| Compound | Symmetry | Theory | Atomic volume [A^3/atom] | observed |
|---|---|---|---|---|
| La2CuZn4Ge3 | No. 115 | r2SCAN | 19.1 | - |
| C7H4FO5PZn2 | No. 14 | r2SCAN+rVV10 | 11.2 | - |
| BaCa2Pd9 | No. 166 | r2SCAN | 18.9 | - |
| Er3ONS2 | C2/m | r2SCAN | 18.7 | - |
| La3Mg3AuIn2 | No. 189 | r2SCAN | 27.7 | - |
| BaInSe2 | No. 14 | r2SCAN+rVV10 | 33.5 | - |
| SrZn(CO3)2 | No. 148 | r2SCAN | 11.6 | - |
| Y(NH3)(BH4)3 | No. 36 | r2SCAN+rVV10 | 8.6 | - |
| La5B4N9 | No. 57 | r2SCAN | 13.2 | - |
| SrAuIn2 | P21/m | r2SCAN | 27.6 | - |
| Na3Ni3IO8 | No. 166 | r2SCAN+U | 11.7 | - |
| Cm(SO4)(OH) | No. 14 | r2SCAN | 11.4 | - |
| Sc2Hf2Co3 | R-3m | r2SCAN | 17.1 | - |
| Ca3PdPt8 | No. 166 | r2SCAN | 18.4 | - |
| Ti3V | Fm-3m | r2SCAN | 16.9 | - |
| Ta2NbMo5 | No. 139 | r2SCAN | 16.4 | - |
| SrRuSi | No. 129 | r2SCAN | 25.5 | - |
| Y8P3OSe4 | No. 166 | r2SCAN | 22.3 | - |
| Ca3P2 | No. 206 | r2SCAN+rVV10 | 29.8 | - |
| Hf5Pd9P7 | No. 38 | r2SCAN | 15.5 | volume = 15.42 Å³/atom (diffraction) |
| Rb4PaNp3S8 | R-3m | r2SCAN+rVV10 | 28.1 | - |
| Sr3GaSn3 | No. 12 | r2SCAN | 31.6 | - |
| NaCu3TiS4 | No. 215 | r2SCAN | 19.7 | - |
| Sr2CuZn2 | No. 12 | r2SCAN | 26.6 | - |
| Sc4Cu3Zn | Pmmm | r2SCAN | 17.3 | - |
| CaLaY | No. 129 | r2SCAN | 38.3 | - |
| NiPdPt2 | No. 160 | r2SCAN | 14.3 | - |
| Sc4Bi2O | I4/mmm | r2SCAN | 21.1 | - |
| VNi2Pt5 | No. 55 | r2SCAN | 13.9 | - |
| Pb2RhF8 | No. 2 | r2SCAN | 16.0 | - |
| La2PdS3 | No. 15 | r2SCAN+rVV10 | 25.1 | - |
| Sc6Fe2Si | No. 71 | r2SCAN | 19.7 | - |